First-principles data

Within PET-OMAD-S (machine-learned potential), B2 TiRu in Pm-3m is found to have a bulk modulus of 206 GPa.
When CsPbBr3 (Pnma) is measured, the hole mass is 0.26 m_e (angle-resolved photoelectron spectroscopy). Within r2SCAN+rVV10, orthorhombic CsPbBr<sub>3</sub> is found to have a hole mass (harmonic mean over directions) of 1.553 m_e.
orthorhombic Ba<sub>2</sub>OCl<sub>2</sub> in Ibam was studied in DFT (LDA), where its density equals 4.503 g/cm³, its mean distance to the nearest neighbour equals 2.706 Å, its lattice constant a equals 7.023 Å, its lattice constant b equals 12.11 Å, its lattice constant c equals 6.273 Å and its mean distance from the Cl site to its 10 nearest neighbours equals 3.439 Å.
Within AM05, rhombohedral ordered W<sub>0.4</sub>Mo<sub>0.6</sub> in R-3m (pressurized to 2.5 GPa) is found to have a density of states within about 0.2 eV of the Fermi level of 0.773 states/eV per atom.
Within SCAN, monoclinic ordered Sc<sub>0.5</sub>In<sub>0.5</sub>N in Pm is found to have a mean electron mass of 0.38 m_e.
tetragonal Cu<sub>3</sub>Ni<sub>5</sub> in I4/mmm was studied in DFT-r2SCAN, where its density of states within about 0.2 eV of the Fermi level equals 0.928 states/eV per atom, its spin polarisation near the Fermi level equals -65.64 % and its largest spin moment on one atom equals 0.589 μB.
tetragonal CuBS<sub>2</sub> in I-42d was studied in DFT-PBEsol, where its volume equals 13.7 Å³/atom.
Within DFT-r2SCAN, rhombohedral VNbCB in R3m (at the lattice parameters of VNbCN) (remark: doubtful: the average over energy may be far from the value at the Fermi level itself, and can even change the other way) is found to have a density of states within about 0.2 eV of the Fermi level of 0.436 states/eV per atom.
Within DFT-r2SCAN, cubic LiBaF<sub>3</sub> in Pm-3m is found to have a volume of 12.6 Å³/atom.
A sheet of Sb<sub>2</sub>Se<sub>3</sub> (uniaxial strain of +4% parallel to the shortest primitive vector) was studied in PET-MAD-S 1.6+D3(BJ) (machine-learned potential), where its energy relative to the unstrained cell equals 7.453 meV/atom and its uniaxial stress, positive in tension equals 1.531 N/m.
cubic PdCu<sub>3</sub> in Pm-3m (at the lattice parameters of PdAu<sub>3</sub>) was studied in r2SCAN+rVV10, where its density of states within about 0.2 eV of the Fermi level equals 0.376 states/eV per atom and its mean Fermi velocity equals 7.392 10⁵ m/s.
orthorhombic Pb<sub>2</sub>HfTiO<sub>6</sub> in Pmm2 was studied in r2SCAN+rVV10 (remark: doubtful), where its hole mass (harmonic mean over directions) equals 0.533 m_e.
CdZnS2 in P-4m2 (at 3 GPa) was studied in DFT-PBE, where its hole mass (harmonic mean over directions) equals 0.341 m_e.
Within CHGNet 0.3.0 (machine-learned potential), cubic Cs<sub>2</sub>PtAuF<sub>6</sub> in Fm-3m is found to have a shear modulus (Hill average) of 1.98 GPa, a Young's modulus (Hill average) of 5.85 GPa, an elastic constant C11 of 41.69 GPa, an elastic constant C12 of 40.97 GPa, an elastic constant C44 of 5.01 GPa and a Poisson's ratio (Hill average) of 0.476.
As measured, unstrained NaNbO3 (Pbcm) has a band gap of 3.4 eV (photoconductivity). Within DFT-PBEsol, tetragonal NaNbO<sub>3</sub> in P4/mbm (-0.5% isotropic strain within the (100) plane) is found to have a calculated band gap of 1.66 eV.
trigonal Si<sub>8</sub>Ge<sub>3</sub>C<sub>3</sub>Sn<sub>2</sub> in P3m1 was studied in PET-OMat-S (machine-learned potential), where its volume equals 18.7 Å³/atom.